DFT results

As measured, HfSiO4 (I41/amd) has a formation enthalpy of -2050 kJ/mol (powder, 298 K, drop solution calorimetry). We ran r²SCAN on hafnon (hafnium silicate) and found that its formation energy from the elements is -3.45 eV per atom.
We ran r²SCAN on Rh9H (I4/mmm) and found that its formation energy from the elements is 0.03 eV per atom.
When LaYH4Cl2 (Pm) is calculated with r²SCAN+rVV10, the formation energy from the elements is -1.38 eV per atom.
When RbTlMg2F6 (Fm-3m) is calculated with r²SCAN0, the formation energy from the elements is -3.37 eV per atom.
Experimentally, NaBF4 (Cmcm) has a formation enthalpy of -1844.7 kJ/mol (298 K). When sodium tetrafluoroborate (Pmn2_1) is calculated with LDA, the formation energy from the elements is -3.15 eV per atom.
We ran r²SCAN on La2Au7Sb3 (R32) (no spin) and found that its formation energy from the elements is -0.55 eV per atom.
When nitrosyl bromide (Pnma) is calculated with HSE06+D3, the formation energy from the elements is 0.17 eV per atom.
We ran r²SCAN+U on MgFeCrO4 (Imma) and found that its formation energy from the elements is -2.36 eV per atom.
When Pu2VO6 (P4/nmm) is calculated with r²SCAN, the formation energy from the elements is -3.17 eV per atom.
We ran GGA-PBE on Ge5B2O9Te4 (P1) and found that its formation energy from the elements is -1.28 eV per atom.
We ran r²SCAN on NpGaGe (Cc) and found that its formation energy from the elements is -0.58 eV per atom.
We ran GGA-PBE on ScCuSi (Pnma) and found that its formation energy from the elements is -0.67 eV per atom.
When KZnBi (P6_3/mmc) is calculated with r²SCAN, the formation energy from the elements is -0.39 eV per atom.
When Rb2CoF5 (P4/mmm) is calculated with r²SCAN+U, the formation energy from the elements is -2.67 eV per atom.
When Ra2AcPaO6 (C2/m) is calculated with r²SCAN, the formation energy from the elements is -3.48 eV per atom.
We ran r²SCAN on Hf3Ni20B6 (Fm-3m) and found that its formation energy from the elements is -0.44 eV per atom.
When pyrochlore Lu2V2O7 is calculated with r²SCAN+U+rVV10, the formation energy from the elements is -3.19 eV per atom.
When CuPt-type InAlP2 is calculated with r²SCAN+rVV10, the formation energy from the elements is -0.51 eV per atom.
We ran r²SCAN on Cs2KAlF6 (P1) and found that its formation energy from the elements is -3.41 eV per atom.
When CaAlSiO4F (C2/c) is measured, the formation enthalpy is -2733 kJ/mol, or -3.541 eV/atom (298.15 K, thermodynamic retrieval using the calorimetric entropy). We ran r²SCAN on titanite-type CaAlSiO4F and found that its formation energy from the elements is -3.44 eV per atom.
We ran r²SCAN on Eu2Be3SiP2 (P3m1) and found that its formation energy from the elements is -0.69 eV per atom.
When CsCoO3 (P6_3/mmc) is calculated with r²SCAN+U, the formation energy from the elements is -1.04 eV per atom.
We ran r²SCAN on MnFe2S4 (I-4) and found that its formation energy from the elements is -0.67 eV per atom.
When CaLu2O2F4 (I4/mmm) is calculated with HSE, the formation energy from the elements is -3.98 eV per atom.